Computed values

## Na<sub>2</sub>O<sub>2</sub> (disodium peroxide) in P6<sub>3</sub>/mmc
r2SCAN meta-GGA results
bulk modulus K: 52 GPa

## BaPbAu<sub>4</sub>S<sub>4</sub> in C2
PBEsol, at 300 K with vibrations results
atomic volume at room temperature with phonon contributions (PBEsol): 25.30 Å³/atom

## RbLuSe<sub>2</sub> in P6<sub>3</sub>/mmc
r2SCAN+rVV10 results
magnetic moment: 0.00 μB/atom

## CsAgF4 in I4/mcm
HSE06 hybrid DFT results
calculated band-gap energy: 4.07 eV

## CeB<sub>2</sub>C<sub>2</sub> in P4/mbm
DFT (PBE) results
maximum local magnetic moment: 0.56 Bohr magnetons
magnetisation μ<sub>0M</sub>: 0.14 T
absolute value of the spin polarization at E<sub>F</sub>: 64 %
E(lowest non-FM order) − E(FM): 4 meV per magnetic atom
measured: ordered moment 1.5 μB (for Ce, 4.7 K, neutron powder diffraction)

## NaV<sub>2</sub>O<sub>4</sub> in Pnma
r2SCAN meta-GGA results
heat of formation: -2.57 eV/atom

## NaC<sub>4</sub> in P-3m1
r2SCAN+rVV10 results
mass density: 1.43 g/cm³
signed distance to the hull of all other phases (positive above): 43 meV atom⁻¹
E<sub>coh</sub>: 6.35 eV/atom
electronic density of states at the Fermi level N(E<sub>F</sub>): 0.22 per eV per atom

## Mg<sub>2</sub>Ru<sub>5</sub>Sn<sub>3</sub> in C2/m
r2SCAN meta-GGA results
average volume per atom: 15.8 Å³/atom

## K<sub>2</sub>TeO<sub>4</sub> (potassium tellurate(VI)) in I4/mmm, gap: HSE06
the Bethe-Salpeter equation (on r2SCAN's bands) results
BSE binding energy of the lowest singlet exciton: 0.881 eV
ΔE<sub>ST</sub>: 299.9 meV

## V<sub>5</sub>Mn<sub>2</sub>Sn in I4/mmm
r2SCAN meta-GGA results
heat of formation: -0.05 eV/atom

## CuPdO<sub>2</sub> in Pmmm, double counting: following, kelvin: 600
PBEsol+DMFT at 600 K results
proportion of states on the magnetic ions at the poorer edge of the DMFT band gap, defined as 0 if the gap is absent or set by a broad band: 3 %

## Cs<sub>3</sub>Au<sub>3</sub>P<sub>2</sub> in R-3m
r2SCAN+rVV10 results
magnetic moment: 0.00 μB/atom

## antiperovskite Mg<sub>3</sub>SbN
r2SCAN+rVV10 results
bulk modulus K: 88 GPa

## RbTi<sub>2</sub>F<sub>7</sub> in P4/mmm
r2SCAN+U results
heat of formation: -3.57 eV/atom

## Mo3Se4 in P63/m
r2SCAN meta-GGA results
mass density: 6.87 g/cm³
signed distance to the hull of all other phases (positive above): 174 meV atom⁻¹
E<sub>coh</sub>: 4.33 eV/atom
electronic density of states at the Fermi level N(E<sub>F</sub>): 0.38 per eV per atom
measured: Mo3Se4 (rhombohedral Chevrel phase, R-3): density 6.81 g/cm³

## Li<sub>2</sub>AuF<sub>5</sub> in C2/c
r2SCAN meta-GGA results
heat of formation: -2.15 eV/atom

## Cs3LiPb5 in I4mm
HSE06 hybrid DFT results
calculated band-gap energy: 0.98 eV

## BaCoN in P6<sub>3</sub>/mmc
r2SCAN meta-GGA results
calculated minimum direct band gap: 1.19 eV

## MgHgI<sub>2</sub> in P-3m1
HSE06 hybrid DFT results
calculated minimum direct band gap: 3.44 eV

## SrAgBi in P6<sub>3</sub>mc
DFT (PBE) results
mass density: 7.34 g/cm³
signed distance to the hull of all other phases (positive above): -58 meV atom⁻¹
E<sub>coh</sub>: 2.84 eV/atom
electronic density of states at the Fermi level N(E<sub>F</sub>): 0.02 per eV per atom

## Mg<sub>5</sub>TeO<sub>6</sub>(TeO<sub>3</sub>)<sub>2</sub> in P3
r2SCAN+rVV10 results
elastic shear modulus: 37 GPa
Young modulus: 91 GPa

## WO<sub>3</sub> (tungstia) in Pnma
DFT (PBE) results
magnetic moment: 0.00 μB/atom

## SmAl3Ge in I4mm, tetragonal
r2SCAN meta-GGA results
remark: 4f moments left out
magnetic moment: 0.00 μB/atom

## Cs<sub>2</sub>PdH<sub>4</sub> in P4<sub>2</sub>/mnm
HSE06 hybrid DFT results
calculated minimum direct band gap: 4.22 eV